Simulation summary

formula; space group; measured; functional; direction-averaged hole mass mh (harmonic mean) [m₀]
CdTe; P42/mnm; CdTe (F-43m): hole mass = 0.72 mₑ (of the heavy hole); DFT (r2SCAN); 0.306